Simulation summary

Calculations on HfZrTiTe6 [#8] with HSE06+D3(BJ) yield a density of states within about 0.2 eV of the Fermi level of 0.176 states/eV per atom.
Calculations on Co3NiCu2 [#99] (+1% biaxial strain parallel to (001)) with DFT-r2SCAN yield a density of states within about 0.2 eV of the Fermi level of 0.653 states/eV per atom, a spin polarisation near the Fermi level of -59.04 %, a largest spin moment on one atom of 1.938 μB, an energy relative to the unstrained cell of 1.590 meV/atom and a mean in-plane stress, positive in tension of 2.372 GPa.
With WC, we obtain for AuIn2 [#140] a density of states within about 0.2 eV of the Fermi level of 0.386 states/eV per atom.
With DFT (LDA), we obtain for BaYPdNiO5 [#99] (at a pressure of 5 GPa) a density of states within about 0.2 eV of the Fermi level of 0.274 states/eV per atom.
With MGGAC, we obtain for MgYCu2 [P63/mmc] (at 20 GPa) a density of states within about 0.2 eV of the Fermi level of 0.672 states/eV per atom.
Calculations on MnPt4CoNi3 [#44] (ε_biax = +3% in the (001) plane, all other strains zero) with DFT-PBEsol yield a density of states within about 0.2 eV of the Fermi level of 1.136 states/eV per atom, a spin polarisation near the Fermi level of -39.88 %, a largest spin moment on one atom of 3.420 μB, an energy relative to the unstrained cell of 35.69 meV/atom and a mean in-plane stress, positive in tension of 13.63 GPa.
Calculations on Nb5Cu3 [#123] with DFT-r2SCAN yield a density of states within about 0.2 eV of the Fermi level of 0.808 states/eV per atom.
With DFT-PBEsol, we obtain for CoCu5Pd3 [#44] (at a pressure of 5 GPa) a density of states within about 0.2 eV of the Fermi level of 0.941 states/eV per atom, a spin polarisation near the Fermi level of -65.37 % and a largest spin moment on one atom of 1.724 μB.
Measurements on unstrained TaCo2Al (Fm-3m) find an ordered moment of 0.75 μB (for Co). With DFT-r2SCAN, we obtain for L21 TaCo2Al (-0.5% biaxial strain parallel to (001)) a density of states within about 0.2 eV of the Fermi level of 0.202 states/eV per atom, a mean Fermi velocity of 4.845 10⁵ m/s, a spin polarisation near the Fermi level of 100 %, a largest spin moment on one atom of 1.161 μB, an energy relative to the unstrained cell of 0.786 meV/atom and a mean in-plane stress, positive in tension of -1.780 GPa.
With DFT-PBEsol, we obtain for Cu6Si [#123] a density of states within about 0.2 eV of the Fermi level of 0.294 states/eV per atom, a shear modulus (Hill average) of 28.82 GPa, a Young's modulus (Hill average) of 81.20 GPa, an elastic constant C11 of 238.8 GPa, an elastic constant C12 of 55.04 GPa and an elastic constant C13 of 144.6 GPa.
With v2-sregTM, we obtain for La2Ir3GaSi4 [P-4m2] (at 1.5 GPa) a density of states within about 0.2 eV of the Fermi level of 0.631 states/eV per atom.
With rSCAN, we obtain for PdTe5 [C2/m] (+2% biaxial strain in the (001) plane) a density of states within about 0.2 eV of the Fermi level of 0.130 states/eV per atom.
With mTASK, we obtain for Fe6Ga2N [#225] a density of states within about 0.2 eV of the Fermi level of 0.772 states/eV per atom, a spin polarisation near the Fermi level of -42.57 % and a largest spin moment on one atom of 2.802 μB.
With WC, we obtain for Eu3Mg4Y [#123] a density of states within about 0.2 eV of the Fermi level of 1.464 states/eV per atom, a spin polarisation near the Fermi level of 48.29 % and a largest spin moment on one atom of 6.808 μB.
With rVV10, we obtain for CoPdGeSi3 [R3m] a density of states within about 0.2 eV of the Fermi level of 0.257 states/eV per atom.
Calculations on MgYAu2 [#194] with SCAN yield a density of states within about 0.2 eV of the Fermi level of 0.598 states/eV per atom.
In experiments on VPt3 (phase not stated), the ordered moment is 1 μB (for V, 1.7 K, atomically ordered). With MS-PBEl, we obtain for D022 VPt3 a density of states within about 0.2 eV of the Fermi level of 0.795 states/eV per atom, a mean Fermi velocity of 3.809 10⁵ m/s, a spin polarisation near the Fermi level of 34.86 % and a largest spin moment on one atom of 1.112 μB.
Calculations on CoAg2Cu2Al5 [Cm] with MGGAC yield a density of states within about 0.2 eV of the Fermi level of 0.281 states/eV per atom.
With DFT-r2SCAN, we obtain for ScRuZn5 [#123] (+1.2% biaxial strain parallel to (001)) a density of states within about 0.2 eV of the Fermi level of 0.573 states/eV per atom, an energy relative to the unstrained cell of 1.143 meV/atom and a mean in-plane stress, positive in tension of 0.838 GPa.
With DFT-HSE06, we obtain for NbMn2Te6 [#12] (+1.6% biaxial strain parallel to (010)) a density of states within about 0.2 eV of the Fermi level of 0.429 states/eV per atom, a spin polarisation near the Fermi level of 40.32 % and a largest spin moment on one atom of 3.978 μB.
With DFT-r2SCAN, we obtain for Rh5Al3 [#65] a density of states within about 0.2 eV of the Fermi level of 0.533 states/eV per atom.
Calculations on CsCl-type cobalt monosilicide (+0.8% strain applied along the [001] axis) with DFT-PBEsol yield a density of states within about 0.2 eV of the Fermi level of 0.882 states/eV per atom, a mean Fermi velocity of 2.495 10⁵ m/s, a spin polarisation near the Fermi level of -53.09 %, a largest spin moment on one atom of 0.470 μB, an energy relative to the unstrained cell of -0.539 meV/atom and a uniaxial stress, positive in tension of -1.159 GPa.
Calculations on Cs2NaNbOF5 [#107] (-0.5% strain applied along the [110] axis) with TM yield a density of states within about 0.2 eV of the Fermi level of 0.544 states/eV per atom.
With WC, we obtain for Cs2CrBr6 [#225] a density of states within about 0.2 eV of the Fermi level of 1.315 states/eV per atom, a spin polarisation near the Fermi level of 62.08 % and a largest spin moment on one atom of 2.324 μB.
With r2SCAN-L, we obtain for InAl3Sb4 [Fmmm] a density of states within about 0.2 eV of the Fermi level of 0.598 states/eV per atom.
Calculations on BaMnAs [#129] with DFT-PBEsol yield a density of states within about 0.2 eV of the Fermi level of 0.645 states/eV per atom, a spin polarisation near the Fermi level of -31.01 %, a largest spin moment on one atom of 1.918 μB, a magnetocrystalline anisotropy per volume (positive for an easy axis) of 0.943 MJ/m³ and an orbital moment of the most magnetic element of 0.026 μB.
Calculations on Ti6Bi2P [#189] with DFT-HSE06 yield a density of states within about 0.2 eV of the Fermi level of 0.530 states/eV per atom.
Calculations on UAuCu4 [#216] (+0.8% strain applied along the [001] axis) with DFT-PBEsol (remark: not the ground state; doubtful: the run may have ended in a false, metastable or unconverged electronic or spin state) yield a density of states within about 0.2 eV of the Fermi level of 2.979 states/eV per atom, an energy relative to the unstrained cell of 20.74 meV/atom and a uniaxial stress, positive in tension of 1.043 GPa.
With DFT-PBEsol, we obtain for Y3TiSn2N2 [#156] a density of states within about 0.2 eV of the Fermi level of 0.441 states/eV per atom, a shear modulus (Hill average) of 65.53 GPa, a Young's modulus (Hill average) of 163.9 GPa, an elastic constant C11 of 188.4 GPa, an elastic constant C12 of 67.85 GPa and an elastic constant C13 of 65.32 GPa.
With DFT-r2SCAN, we obtain for BaSb [#225] a density of states within about 0.2 eV of the Fermi level of 1.594 states/eV per atom, a mean Fermi velocity of 3.592 10⁵ m/s and an energy relative to the P-62m structure of 339.5 meV/atom.
With DFT (LDA), we obtain for Nb3CrN3 [#71] a density of states within about 0.2 eV of the Fermi level of 0.457 states/eV per atom and a largest spin moment on one atom of 0.000 μB.
With HSE12, we obtain for Ti5Mo4Al [#123] a density of states within about 0.2 eV of the Fermi level of 0.814 states/eV per atom.